Simulation summary

Crystal & Space group & expt. & Method & Remark & Result \\
\hline
tetragonal lead tungstate & - & formation enthalpy -1121 kJ/mol, or -1.937 eV/atom (298 K, Kubaschewski's thermochemical tables) & optB88-vdW & - & ΔHf -2.15 eV/atom \\
langasite-type STGS & - & - & r2SCAN & - & ε∞ 3.23 \\
EuBiW2O9 & Pnma & - & HSE06+D3 & - & theoretical band gap 2.90 eV \\
Ca3LiO6Os & No. 167 & volume 12.17 Å³/atom (290 K, diffraction) & HSE06 & - & volume per atom 12.1 Å³/atom \\
CePt & No. 63 & a = 3.884, b = 10.845, c = 4.516 Å (diffraction, on the paper's own axes) & vdW-DF-cx & - & cell parameter a 3.796 angstrom; b 10.942 angstrom; cell parameter along the c axis 4.373 angstrom \\
Cu & Fm-3m & longitudinal speed of sound 4660 m/s (ultrasonic), transverse speed of sound 2260 m/s (mean value), Debye temperature 320 K (calorimetric) & BLYP & - & longitudinal wave velocity vl 4.45 km/s; speed of sound (shear) 2.10 km/s; TD 299 K \\
MnNi & No. 123 & volume 11.89 Å³/atom (diffraction) & MACE-MPA-0 (a learned potential that was trained on PBE), at its own relaxed structure and not DFT's & in space group Pm-3m & volume per atom 12.6 Å³/atom \\
Cd2EuP2 & No. 164 & - & HSE06+D3 & - & volume per atom 22.2 Å³/atom \\
Cu3K3S7Th2 & No. 63 & - & HSE06+D3 & - & ΔHf -1.53 eV/atom \\
cubic calcium zirconate & - & CaZrO3 (Pnma): formation enthalpy -1765.2 kJ/mol (298 K) & revPBE & - & ΔHf -2.97 eV/atom \\
rock-salt barium telluride & - & a = 7 Å (cF8) & LDA & - & cell parameter a 6.866 angstrom \\
spinel mercury chromium sulfide & - & - & vdW-DF2 & without LO-TO splitting & ω_max(Γ) 344 cm^-1 \\